| Compound | Symmetry | System | Method | Cell volume per atom [Å^3/atom] | measured |
|---|---|---|---|---|---|
| Ca3 N2 O1 Zn1 | P4/mmm | - | PET-OMAD-S (machine-learned potential) | 15.0 | - |
| S5 Se3 W4 | P3m1 | at p = 1 GPa | HSE06+D3(BJ) | 17.3 | - |
| Al3 As2 Sb1 | P3m1 | - | PET-OMAD-S (machine-learned potential) | 24.9 | - |
| Al1 Fe1 Ni1 Ta1 | F-43m | - | mBEEF | 12.9 | - |
| Hg2 Mg1 Se3 | Cm | - | hybrid DFT (HSE06) | 28.4 | - |
| HfFe4Pd | F-43m | - | DFT (r2SCAN) | 13.7 | - |
| Ba2 Pb3 S6 Sn1 | C2 | - | PET-MAD-S 1.6 (machine-learned potential) | 28.9 | - |
| tetradymite (Bi2Te2S) | R-3m | - | HSE06+D3(BJ) | 29.5 | volume = 32.48 Å³/atom (diffraction) |